Simulation summary

When AlN (+0.75% biaxial strain in the (0001) plane) is calculated with PBEsol, the softest optical mode frequency at q = 0 (negative if unstable) is 237.9 cm-1, the average high-frequency dielectric constant is 4.592, the n_∞ (orientational average) is 2.143 and the extraordinary minus ordinary refractive index is 0.051. Experimentally, unstrained AlN (P63mc) has an electronic permittivity of 4.6 and a refractive index of 2.15 (at 413.3 nm).

We ran MACE-MPA-0 (machine-learned potential) on Ti₃Ta₂Rh₄Cu in P4mm and found that its formation energy per atom is -0.51 eV per atom.

When ordered In₀.₄Ga₀.₄Al₀.₂N in C222₁ (+1% uniaxial strain along [010], other dimensions held) is calculated with AM05, the computed minimum direct band gap is 0.705 eV.

When hexagonal-diamond Ge is calculated with GFN1-xTB (tight binding), the atomic volume is 24.3 A^3/atom. Experimentally, Ge (Fd-3m) has a volume of 22.64 Å³/atom (298 K, diffraction).

We ran SevenNet-0 (machine-learned potential) on HfTa₃C₄ in Pm3̄m (+1% biaxial strain in the (111) plane) (remark: without LO-TO splitting) and found that its highest-frequency Γ mode without LO–TO splitting is 579 cm-1.

When ordered W₀.₅Mo₀.₅Te₁.₂₅S₀.₂₅Se₀.₅ in Cm (-1.2% biaxial strain in the (100) plane) is calculated with r2SCAN+rVV10, the atomic volume is 23.1 A^3/atom.

When Cr₂SbTe in P6̄m2 (+1.2% biaxial strain in the (0001) plane) is calculated with PBEsol, the atomic volume is 20.4 A^3/atom.

We ran PBEsol on vacancy-ordered double perovskite Cs₂TeCl₆ in Fm3̄m (-0.5% uniaxial strain along [110]) (remark: doubtful) and found that its hole eff. mass (directional harmonic avg.) is 2.072 mₑ.

When ordered Sn₀.₅Si₀.₅O₂ in P2 (+2.4% biaxial strain in the (100) plane) is calculated with vdW-DF-cx, the electron effective mass m* is 0.48 mₑ.

We ran r²SCAN on ordered Ge₀.₇₅Si₀.₂₅ in P4̄m2 and found that its computed minimum direct band gap is 0.916 eV.

We ran PBE on pyrolusite (MnO₂) (-1% biaxial strain in the (100) plane) and found that its atomic volume is 9.4 A^3/atom. When unstrained MnO2 (P42/mnm) is measured, the volume is 9.25 Å³/atom (diffraction).

We ran PBE on Zr3Ta3Mo2Si4 in Amm2 (+3.6% shear strain between [100] and [001]) and found that its average DOS within approximately ±0.4 eV of the Fermi level is 0.651 states/eV per atom.

When an atomically thin sheet of As (+1% biaxial strain in its plane) is calculated with PBE+D3, the ionization potential is 4.10 eV.

When CsLaNF in R3m (+3% uniaxial strain along [11-20]) is calculated with PBE+D3(BJ), the computed electronic band gap is 1.61 eV.

When AlSi₂NbO₈ in I4̄m2 is calculated with PBEsol, the electron effective mass m* is 1.47 mₑ.

When polar orthorhombic ZrO₂ is calculated with RPBE, the static k value is 32.2. Experiment gives ZrO2 (phase not stated) a static permittivity of 25 (approximate value).

We ran WC on LaVO3 in Pm-3m (remark: not the ground state; doubtful) and found that its largest atomic spin magnetic moment is 0.443 Bohr magnetons. As measured, LaVO3 (phase not stated) has an ordered moment of 1.3 μB (for V, C-type antiferromagnetic phase, approximate).

We ran PBE on NaYC2O6 in C2 (+1.6% uniaxial strain along [100]) and found that its maximum first-shell bond length around sodium is 2.631 angstrom and its mean ε_trans is -0.373 %.

We ran SevenNet-0 (machine-learned potential) on AuAsTe₂ in P3m1 (remark: doubtful: it relaxed to a cell whose proportions differ from the given one's by over 8%) and found that its atomic volume is 31.5 A^3/atom.

When Ni₂₀B₆Sn₃ in Fm3̄m is calculated with PBEsol, the largest atomic spin magnetic moment is 0.048 Bohr magnetons.

When PbGeCl₆ in P312 is calculated with revPBE (remark: doubtful), the hole eff. mass (directional harmonic avg.) is 4.325 mₑ.

We ran rigid-ion Morse (force field) on BaAl₂ZrO₆ in R32 (remark: without LO-TO splitting) and found that its highest-frequency Γ mode without LO–TO splitting is 866 cm-1.

When hcp Ag (-3% biaxial strain in the (0001) plane) is calculated with PET-OMat-S (machine-learned potential) (remark: without LO-TO splitting), the highest-frequency Γ mode without LO–TO splitting is 158 cm-1.

When Ga₃P₂As in Imm2 (+2.4% uniaxial strain along [001], other dimensions held) is calculated with PBE, the average nearest-neighbor distance is 2.418 angstrom, the minimum first-shell coordination distance d_min of P is 2.405 angstrom and the maximum first-shell bond length around phosphorus is 2.417 angstrom.